DFT results

cubic caesium silver bismuth chloride, under biaxial strain of -0.8% in the (001) plane by DFT (r2SCAN) -> calculated smallest valence-to-conduction band gap at the same k-point 3.180 eV
Cu2ZnIn2Se3S2 in Cm by GW (G0W0@HSE06) -> calculated smallest valence-to-conduction band gap at the same k-point 0.912 eV
CaMg₂NBi in P4/mmm by MN15 -> calculated smallest valence-to-conduction band gap at the same k-point 1.648 eV
beta-dimagnesium silicide by hybrid DFT (HSE06) -> calculated smallest valence-to-conduction band gap at the same k-point 2.575 eV [expt.: smallest direct gap = 2.17 eV (roughly, at 77 K, by reflectivity)]
BePbN₂ in I-42d, with the lattice vectors of BeGeN₂ by DD-RSH-CAM+SOC -> calculated smallest valence-to-conduction band gap at the same k-point 1.752 eV
Be2Zn3Se4Te in R3m, -3% biaxial strain in the (11-20) plane, other dimensions held by hybrid DFT (HSE06) -> calculated smallest valence-to-conduction band gap at the same k-point 2.711 eV, energy relative to the unstrained structure 20.58 meV/atom, direction-averaged in-plane stress σip (positive for tension) -5.369 GPa
Rb₂ZrCl₂Br₄ in C2/m, with the lattice vectors of Rb₂TiCl₂Br₄ by LAK -> calculated smallest valence-to-conduction band gap at the same k-point 3.332 eV
indium sesquioxide (In₂O₃) in R3m by hybrid DFT (HSE06) -> calculated smallest valence-to-conduction band gap at the same k-point 2.444 eV [expt.: In2O3 (bixbyite, Ia-3): band gap = 2.9 eV (direct)]
GaAl₂B₂As₅ in R3m by sX-LDA -> calculated smallest valence-to-conduction band gap at the same k-point 0.693 eV
Cs₃H₂F in Immm, under biaxial strain of +1.5% in the (001) plane by DFT-PBEsol -> calculated smallest valence-to-conduction band gap at the same k-point 2.685 eV
Na2Al2STeSe2 in C2 by DD-r2SCANH -> calculated smallest valence-to-conduction band gap at the same k-point 4.557 eV
HfTiSn₂C₄ in P3m1, under biaxial strain of -3% in the (11-20) plane by TASK -> calculated smallest valence-to-conduction band gap at the same k-point 1.850 eV